Calculated properties

formula; symmetry; system; expt.; theory; remark; result
zirconium disulfide (ZrS2); No. 166; nanosheet, 5 monolayers; ZrS2 (P-3m1): ionisation energy 6.9 eV (single crystal, (001) face, photoemission threshold); rVV10; -; IP 6.46 eV
W3CrB4; No. 44; -; -; rev-vdW-DF2; -; DOS near EF (about ±0.2 eV) 0.443 states/eV per atom
FeCoNi; Pnma; (001) surface, 14.9 Å film; -; r²SCAN; -; DOS near EF (about ±0.2 eV) 0.660 states/eV per atom
YSc2Ti3Pt3; No. 38; -; -; rVV10+SOC; -; calculated band gap Eg 0.00 eV
InAl5Sb6; Pm; neutral Sb vacancy (site 6 of 6), 48-atom cell; -; HSE06; -; "calculated largest gap near EF 0.404 eV; calculated HOMO-LUMO gap 0.404 eV; total spin magnetic moment of the cell 1 Bohr magnetons; largest atomic spin magnetic moment 0.138 Bohr magnetons"
Mg6TiO8; No. 225; neutral O vacancy (6-fold site), supercell of 30 atoms; -; r²SCAN; -; "calculated largest gap near EF 2.048 eV; calculated HOMO-LUMO gap 1.175 eV"
Li2TlI3; P-4m2; -; -; r²SCAN; -; "calculated largest gap near EF 3.300 eV; calculated HOMO-LUMO gap 3.300 eV"
Nb6RuIn; No. 200; substitutional Cu impurity at the Ru site, 1 of 4 replaced; -; r²SCAN; -; "cell parameter a 5.216 angstrom; average distance from the dopant site to its 12 nearest neighbors 2.901 angstrom; relative change in mean atomic volume -0.109 %"
beta-cristobalite SiO2; I-42d; -; SiO2 (P3121): volume 12.56 Å³/atom (diffraction); PET-OMAD-S (machine-learned potential); -; volume per atom 15.3 Å³ per atom
hexagonal WSi2; P6222; S substituting for Si, 5.56% S; -; LDA; -; calculated HOMO-LUMO gap 0.000 eV
TaIrNiZn; No. 119; (1 0 0) face, t_film = 3.9 Å; -; PET-OMat-S (machine-learned potential); -; E_surf 2.07 J m⁻²
Hf3RhCo2Al3; No. 189; -; -; PBEsol; -; "C33 192.2 GPa; C44 98.32 GPa; νH 0.325; polycrystalline longitudinal elastic wave velocity vl 5.019 km/s; transverse acoustic velocity vT in polycrystalline form 2.555 km/s; Debye temperature from elastic constants 341.6 K"
Fr2Ni3S4; Fmmm; neutral Ni vacancy (site 1 of 2), 36-atom cell, from the pure elements; -; BEEF-vdW; doubtful: it includes the strain energy of another functional's geometry; defect formation enthalpy ΔHf 1.97 eV
Pb4SnSeTe4; R-3m; (11-20) surface, 9.0 Å film; -; SOGGA; -; IP 4.59 eV
Au2Cu3Al2; -; (001) surface slab, ~13 Å thick, indexed on the ordered crystal's axes, outermost Al replaced by Si; -; HSE06; -; calculated band gap Eg 0.00 eV
Ga2SSe2; No. 8; -; -; PET-MAD-S 1.6 (machine-learned potential); -; volume per atom 24.3 Å³ per atom